When CuLaO3 (space group Cmce) (spin-restricted) is calculated with r²SCAN+U, the calculated band gap is 0.65 eV.

We ran DFT-HSE06 on ordered Ba1.5Sr1.5Ag2Te7 (space group P6_3/m) and found that its calculated band gap is 1.19 eV.

We ran DFT-HSE06 on CsDyS2 (space group R-3m) (remark: 4f levels left out) and found that its calculated band gap is 2.99 eV.

Measurements on MgO (Fm-3m) find a band gap of 7.8 eV. When rock-salt MgO is calculated with DD-r²SCANH, the calculated band gap is 8.70 eV.

We ran DFT-HSE06 on Cd9Ga4Te11 (space group Pmm2) and found that its calculated band gap is 0.60 eV.

We ran r²SCANh on MgGa(CN2)2(OH) (space group P1) and found that its calculated band gap is 4.37 eV.

We ran DFT-HSE06 on AlInO3 (space group P6_3/mmc) and found that its calculated band gap is 4.06 eV.

We ran G0W0 with spin-orbit coupling on CdInSbTe (space group R3m) and found that its calculated band gap is 0.57 eV.

We ran DFT-PBEsol on Ca2SbSe7Y6 (space group Fm-3m) and found that its calculated band gap is 0.00 eV.

We ran r²SCAN+U on CoGaO3 (space group C2/m) (spin-restricted) and found that its calculated band gap is 2.13 eV.

When Co8K2Te8Tl (space group P4/mmm) is calculated with DFT-r2SCAN, the calculated band gap is 0.00 eV.

We ran an optimally tuned hybrid with spin-orbit coupling on Cu3In6SiTe13Tl (space group R3) and found that its calculated band gap is 1.31 eV.